When FeLa₄Sb₂Se₁₀ [#57] (using the r2SCAN-rVV10 relaxed structure) is calculated with B3LYP, the calculated min. direct gap is 2.07 eV.
When chalcopyrite magnesium silicon diphosphide (based on the r2SCAN crystal structure) is calculated with G0W0@r2SCAN, the calculated min. direct gap is 2.40 eV. In the lab, it shows a band gap of 2.2 eV.